Calculated properties

HfZrTa2Te8 (P2/m), -2.4% uniaxial strain along [010]
functional: r²SCAN+D3(BJ)
volume: 28 Å³/atom

WTeO$_{3}$Se$_{3}$ (No. 35)
functional: PET-OMAD-S (machine-learned potential)
volume: 27 Å³/atom

TiCoNiSi$_{6}$ (No. 156), pressure: 5 GPa
functional: PBE
volume: 14 Å³/atom

Mo$_{2}$N (No. 166), +1.5% uniaxial strain parallel to [0001]
functional: MACE-MPA-0 (machine-learned potential)
volume: 12 Å³/atom
observed: unstrained Mo2N (I41/amd): volume 11.76 Å³/atom (diffraction)

HfTiO$_{4}$ (No. 7)
functional: PET-OMAD-S (machine-learned potential)
volume: 11 Å³/atom

ZrSnS3Se (P3m1)
functional: rVV10
volume: 24 Å³/atom

W$_{3}$MoSi$_{8}$ (No. 10)
functional: r2SCAN
volume: 13 Å³/atom

WMoAl$_{10}$ (No. 149)
functional: PET-MAD-S 1.6 (machine-learned potential)
volume: 15 Å³/atom

Ge$_{2}$Cd$_{2}$SeTe$_{3}$ (No. 47)
functional: PET-OMat-S (machine-learned potential)
volume: 27 Å³/atom

NbTaC$_{2}$ (No. 166)
functional: PBEsol
volume: 11 Å³/atom

SrCuSb (P63/mmc)
functional: r2SCAN
volume: 26 Å³/atom

Mg2HfGeO6 (R3), +0.75% biaxial strain in the (0001) plane
functional: PET-OMat-S+D3(BJ) (machine-learned potential)
volume: 11 Å³/atom